Within DFT (PBE), GaScO3 (space group R3c) is found to have a lattice parameter along the a axis of 5.229 angstrom, a unit cell dimension c of 13.96 angstrom, a calculated density of 4.902 g/cm3, a ⟨d_NN⟩ of 1.980 angstrom and a closest interatomic contact involving gallium of 1.954 angstrom.
Within DFT (PBEsol), BiNaO2 (space group P63/mmc) is found to have a calculated energy gap of 0.34 eV.
SnSi2 (space group P6/mmm) was studied in PW91, where its formation energy from the elements equals 0.45 eV atom⁻¹.
Within DFT (PBE), NiCo2Ir (space group P4/mmm) (pressurized to 16 GPa) (remark: doubtful) is found to have a magnetization M of 0.88 μ_B/atom.
Within WC, ordered InP0.4As0.4Sb0.2 (space group Imm2) is found to have a calculated energy gap of 0.00 eV.
wurtzite InN (space group P63mc) (+1.5% biaxial strain in the (0001) plane) was studied in GFN1-xTB (tight binding), where its elastic strain energy equals 3.202 meV atom⁻¹ and its average in-plane stress (tensile positive) equals 1.938 GPa.
rock-salt HfN (space group Fm-3m) was studied in DFT (PBE), where its atomic volume equals 11.8 Å³ per atom. Experiment gives HfN (Fm-3m) a volume of 11.53 Å³/atom (diffraction).
Within rev-vdW-DF2, ordered GeS0.125Se0.875 (space group Pm) (biaxial ε_∥ = +3%, (001) plane) is found to have a hole eff. mass (directional harmonic avg.) of 0.507 mₑ, an elastic strain energy of 10.93 meV atom⁻¹ and an average in-plane stress (tensile positive) of 2.388 GPa.